According to r²SCAN, wurtz-stannite Ag₂CdSiS₄ (+0.8% biaxial strain in the (010) plane) has a computed band-gap energy of 1.5 eV. When unstrained Ag2CdSiS4 (Pmn21) is measured, the band gap is 2.56 eV (powder, diffuse reflectance). According to PBEsol, tetragonal ordered AlP₀.₂As₀.₈ in I4̄m2, tetragonal has a computed E_g (direct) of 1.457 eV. According to r²SCAN, monoclinic La₂AgIn₃ in Cm, monoclinic has an electrical resistivity at 300 K of 87 μΩ cm. At the HSE06 level, rhombohedral RbSbTe₂ in R3̄m, rhombohedral shows a computed E_g (direct) of 1.628 eV. At the r²SCAN level, tetragonal MgBeGe₂As₄ in I4̄, tetragonal (on the lattice of MgBeGe2P4) (remark: doubtful) shows a static k value of 12. According to PBEsol+D3, rock-salt strontium oxide in Fm3̄m, cubic (-1.2% biaxial strain in the (110) plane) has an elastic strain energy of 3.032 meV/atom and an average in-plane stress (tensile positive) of -2.498 GPa. According to HISS, Ta3Mo2 in R-3m has a computed band-gap energy of 0.0 eV. According to rev-vdW-DF2, tetragonal Na₂AgAsO₄ in I4̄, tetragonal has an electron effective mass of 0.39 mₑ.